Simulation summary

rocksalt SiC (No. 225), (001) in-plane biaxial strain of +3%
functional: DFT-PBEsol
volumetric mass density: 3.903 g/cc
mean nearest-neighbour distance: 1.973 Å
shortest C nearest-neighbour distance: 1.973 Å
first-shell C bond distance (max.): 2.079 Å
ε⊥ (normal to the (001) plane): -2.234 %
observed: unstrained SiC (phase not stated, 6-layer polytype): density 3.22 g/cm³ (ceramic, hot-pressed armor grade SiC-N, mixed 6H, 15R, 3C polytypes)

TiHfSe4 (P-6m2)
functional: PBE+D3(BJ)
volumetric mass density: 6.625 g/cc
mean nearest-neighbour distance: 2.626 Å
a: 3.551 Å
lattice parameter c: 12.45 Å
⟨d⟩ from the Hf site to its 6 NNs: 2.662 Å

tetragonal BiLi6As (No. 123)
functional: DFT-PBE
heat of formation: -0.60 eV/atom

monoclinic V3TiO8 (No. 12), +0.75% [100]/[010] shear strain
functional: MS2
net spin moment: 0.25 Bohr magnetons per atom

SnSi2Ge3 (Imm2), -1% uniaxial strain along [001]
functional: optB88-vdW
energy relative to the unstrained structure: 0.624 meV/atom
uniaxial stress (+ tensile, − compressive): -0.817 GPa

orthorhombic ordered PtGe0.5Si0.5 (No. 26), +2% (001) biaxial strain, out-of-plane dimension fixed
functional: DFT (LDA)
calculated band gap: 0.00 eV

trigonal AlGa4InN6 (No. 156)
functional: PET-OMAD-S (machine-learned potential)
average volume per atom: 11.9 Å3/atom

Sc2InGa2N5 (R-3m), +1.5% biaxial strain in the (0001) plane
functional: DFT-PBE
energy relative to the unstrained structure: 6.687 meV/atom
average in-plane stress (σxx + σyy)/2 (tensile > 0): 6.384 GPa

WTi3Se5Te3 (P3m1), at 1 GPa
functional: rVV10
a: 3.545 Å
lattice parameter c: 26.16 Å
volumetric mass density: 6.446 g/cc
mean nearest-neighbour distance: 2.659 Å
shortest Se nearest-neighbour distance: 2.598 Å
first-shell Se bond distance (max.): 2.612 Å

hexagonal InMo3Te3 (No. 176)
functional: DFT-r2SCAN
heat of formation: -0.29 eV/atom

CsCl-type AlRh
functional: PET-OMAD-S (machine-learned potential)
average volume per atom: 13.1 Å3/atom

tetragonal HfBa2S4 (No. 139), (100) in-plane biaxial strain of +1.5%
functional: DFT-PBE
energy relative to the unstrained structure: 4.905 meV/atom
average in-plane stress (σxx + σyy)/2 (tensile > 0): 1.821 GPa

Sn2GeSiO6 (R3)
functional: MACE-MPA-0 (machine-learned potential)
remark: without LO-TO splitting
highest Γ-point phonon frequency: 688 cm^-1

monoclinic ReW3S2Se6 (No. 6)
functional: PBE+D3(BJ)
⟨d⟩ from the Re site to its 6 NNs: 2.464 Å

trigonal TaZrSe4 (No. 164), in the ZrPtSe4 lattice
functional: vdW-DF-cx
calculated band gap: 0.00 eV

rhombohedral ordered AlP0.5Sb0.5 (No. 160), (0001) in-plane biaxial strain of +0.5%
functional: DFT-HSE06
calculated Eg (direct): 1.053 eV

rhombohedral LiSbO3 (No. 148), (11-20) in-plane biaxial strain of -1.5%
functional: PET-OMAD-S+D3(BJ) (machine-learned potential)
average volume per atom: 10.7 Å3/atom
observed: unstrained LiSbO3 (Pnna): volume 10.78 Å³/atom (diffraction)

tetragonal Cd3Mn (No. 123)
functional: PET-OMat-S (machine-learned potential)
remark: doubtful: it relaxed to a cell whose proportions differ from the given one's by over 8%
elastic constant C44: 53.50 GPa
frequency of the highest optical mode at Γ in the computed cell: 167.0 cm^-1
polycrystalline Poisson's ratio ν (Hill average): 0.274

Cs2HgO2 (I4/mmm)
functional: SCAN
calculated Eg (direct): 2.549 eV

hexagonal MoAs (No. 194)
functional: PET-MAD-S 1.6 (machine-learned potential)
heat of formation: -0.24 eV/atom

cubic TiAlSnLaO6 (No. 216), uniaxially strained by +1% along [111]
functional: DFT-PBE
remark: doubtful: the cell's symmetry or starting geometry may have kept it from a lower structure
directional harmonic mean hole mass ⟨1/mh*⟩⁻¹: 0.886 m_0
energy relative to the unstrained structure: 0.909 meV/atom
uniaxial stress (+ tensile, − compressive): 2.764 GPa

rhombohedral K2O6BrCl (No. 160), uniaxially strained by +2.4% along [1-100]
functional: PET-OMAD-S+D3(BJ) (machine-learned potential)
energy relative to the unstrained structure: 0.511 meV/atom
uniaxial stress (+ tensile, − compressive): 0.240 GPa

WMoSe4, sheet
functional: DFT-r2SCAN
lowest optical-branch frequency at the BZ center (negative for an imaginary mode): 104.0 cm^-1

ordered WS1.5Se0.5, sheet, isotropic in-plane strain of +4%
functional: DFT-PBE
remark: doubtful
E_vac − E_CBM: 4.61 eV